Computed values

Task: estimate the TPSS result for Zn5SeTe4 [Imm2].
Answer: electron effective mass 0.10 mₑ

Task: estimate the r2SCAN result for zirconium germanate (ZrGeO4) [Pmn21] (+3% biaxial strain in the (100) plane).
Answer: harmonic average of the effective mass of holes over crystal directions 1.997 mₑ, strain energy 21.28 meV/atom and mean in-plane stress (negative in compression) 10.09 GPa

Task: estimate the r2SCAN result for MgCu6Zn [P4/mmm].
Answer: V/N 12.5 A^3/atom

Task: estimate the rev-vdW-DF2 result for W2SeTe3 [P3m1].
Answer: calculated bandgap 0.67 eV

Task: estimate the PET-OMat-S+D3(BJ) (machine-learned potential) result for LaAlS3 [I-4m2] (on the lattice of LaAlSe3).
Answer: Hill-averaged shear modulus GH 23.40 GPa, modulus of elasticity (Hill average) 57.54 GPa, elastic stiffness c11 88.78 GPa, elastic stiffness c12 22.60 GPa, elastic stiffness c13 7.43 GPa and elastic stiffness c33 71.42 GPa

Q: What does r2SCAN give for CuScF4 [R-3m]?
A: The electron effective mass is 0.60 mₑ.

Task: estimate the PBEsol result for a sheet of ZrSeTe.
Answer: DOS near EF (about ±0.2 eV) 0.276 states/eV per atom

Q: What does PBEsol give for 4H-zinc sulfide (+0.75% biaxial strain in the (0001) plane)?
A: The lattice parameter along the a axis is 3.815 Å, the c-axis length is 12.34 Å, the mass density is 4.162 g cm⁻³, the average nearest-neighbor distance ⟨dNN⟩ is 2.325 Å, the shortest Zn–X distance (X in the first shell) is 2.322 Å and the longest Zn–X distance (X = first-shell neighbor) is 2.330 Å.
Experimentally, unstrained ZnS (4H, P63mc) has a = 3.82, c = 12.48 Å. Experimentally, unstrained ZnS (phase not stated) has a density of 4.1 g/cm³ (Ag-activated, small amount).

Task: estimate the LDA result for KFeSe2 [C2/c] (+1.5% biaxial strain in the (001) plane).
Answer: calculated lowest direct band-gap energy E_dir 0.417 eV

Q: What does EAM (force field) give for Fe2CoNi [P4/mmm] (-1% biaxial strain in the (001) plane)?
A: The V/N is 11.4 A^3/atom.

Task: estimate the PET-OMat-S (machine-learned potential) result for cubic Laves phase ZrNi2.
Answer: lowest optical-branch frequency at the BZ center (negative for an imaginary mode) 91.69 1/cm

Task: estimate the GFN1-xTB (tight binding) result for In4SbAs3 [P3m1] (+0.8% biaxial strain in the (0001) plane).
Answer: V/N 29.9 A^3/atom

Task: estimate the PBE result for V5O12 [C2] (on the lattice of Nb5O12).
Answer: average nearest-neighbor distance ⟨dNN⟩ 1.705 Å and average first-shell bond length around the V site 1.898 Å

Task: estimate the HSE06@PBE result for Lu2CH2 [I-4m2].
Answer: calculated bandgap 1.14 eV

Task: estimate the GLLB-SC result for a sheet of Ba2SnGeSe4.
Answer: calculated bandgap 0.77 eV

Q: What does WC give for IrCo2 [Immm] (+4.5% biaxial strain in the (010) plane)?
A: The DOS near EF (about ±0.4 eV) is 1.488 states/eV per atom and the maximum atom-resolved spin moment is 1.588 μ_B.

Q: What does PET-OMat-S (machine-learned potential) give for Pt3Pd3GeSi2 [Amm2] (+2.4% biaxial strain in the (001) plane, other dimensions held)?
A: The strain energy is 17.67 meV/atom and the mean in-plane stress (negative in compression) is 7.080 GPa.

Task: estimate the rev-vdW-DF2 result for WMoTe4 [P-6m2] (-2.4% biaxial strain in the (0001) plane, other dimensions held).
Answer: average nearest-neighbor distance ⟨dNN⟩ 2.719 Å, shortest W–X distance (X in the first shell) 2.722 Å and longest W–X distance (X = first-shell neighbor) 2.722 Å

Q: What does PET-OMat-S (machine-learned potential) give for D023 hafnium trialuminide [I4/mmm] (+1% uniaxial strain along [001])?
A: The strain energy is 0.721 meV/atom and the longitudinal stress in uniaxial tension (+) or compression (−) is 1.381 GPa.

Q: What does PET-OMat-S (machine-learned potential) give for tetragonal hafnium oxide?
A: The V/N is 11.2 A^3/atom.
When HfO2 (P21/c) is measured, the volume is 11.53 Å³/atom (diffraction).

Task: estimate the PBEsol result for Li2AuGa [F-43m].
Answer: V/N 14.7 A^3/atom
In the lab, it shows a volume of 14.81 Å³/atom (diffraction).

Task: estimate the PBEsol result for BaSrZrTiO6 [P4/nmm] (remark: doubtful).
Answer: harmonic average of the effective mass of holes over crystal directions 1.212 mₑ

Task: estimate the rigid-ion Morse (force field) result for SnSiO4 [P21/c] (+2.4% biaxial strain in the (001) plane).
Answer: strain energy 14.52 meV/atom and mean in-plane stress (negative in compression) 8.664 GPa

Q: What does PET-OMAD-S (machine-learned potential) give for ZnNiPCl [I-4m2] (at 6 GPa)?
A: The V/N is 15.3 A^3/atom.